Measurements on F4H4NSc (Pnma) at ambient pressure find a volume of 10.73 Å³/atom (93 K, diffraction). At the r2SCAN+D3(BJ) level, F4H4NSc [I4/mcm] (at 6 GPa) (remark: doubtful) shows a volume of 8.9 Å³ per atom.

As measured, unstrained Bi2Al4O9 (Pbam) has a volume of 11.91 Å³/atom (300 K, diffraction). According to GGA-PBEsol, bismuth aluminum oxide (Bi2Al4O9) [Pbam] (-1% biaxial strain in the (001) plane) has a volume of 11.8 Å³ per atom.

According to GGA-PBE, CuPt-ordered InP0.5As0.5 (-0.5% uniaxial strain along [0001]) has a volume of 27.8 Å³ per atom.

According to GGA-PBE, the Co-Cu-Sn compound CoCu5Sn6 [R-3] (-1.5% biaxial strain in the (0001) plane) has a volume of 18.5 Å³ per atom.

According to MACE-MPA-0 (machine-learned potential), the Co-Cu-Sn compound Co3Cu3Sn2 [R3m] has a volume of 15.0 Å³ per atom.

At the GGA-PBEsol level, the Mn-Sn compound Mn3Sn [P6_3/mmc] (+1.6% biaxial strain in the (0001) plane) shows a volume of 13.5 Å³ per atom.

At the PW91 level, lead hafnium titanium oxide (Pb2HfTiO6) [P4mm] shows a volume of 13.7 Å³ per atom.

According to LDA, the Mn-Fe-Ni compound MnFe2Ni3 [P4/mmm] (+0.8% biaxial strain in the (001) plane) has a volume of 10.2 Å³ per atom.

At the MACE-MPA-0 (machine-learned potential) level, yttrium indium nitride (Y3In2N5) [R-3m] shows a volume of 14.1 Å³ per atom.

According to GGA-PBE, PtNiCu2 [C2/m] (-1.5% biaxial strain in the (010) plane) has a volume of 12.5 Å³ per atom.

According to r²SCAN, Ga4AlAsPSb3 [P1] has a volume of 25.7 Å³ per atom.

According to EAM (force field), Fe6PtNi [P4/mmm] (+2% biaxial strain in the (001) plane) (remark: doubtful: it relaxed to a cell whose proportions differ from the given one's by over 8%) has a volume of 11.7 Å³ per atom.

At the GGA-PBEsol level, the Ag-Au compound AgAu2 [Immm] shows a volume of 16.8 Å³ per atom.

According to GGA-PBEsol, Pb2TiTaO6 [P4/mmm] (+0.5% uniaxial strain along [100]) has a volume of 12.7 Å³ per atom.

According to rigid-ion Morse (force field), GeO6Si2 [C2] (+1.6% biaxial strain in the (001) plane) has a volume of 14.2 Å³ per atom.

According to LDA, the Fe-Co-Mn compound Fe2Co2Mn [I4mm] has a volume of 9.7 Å³ per atom.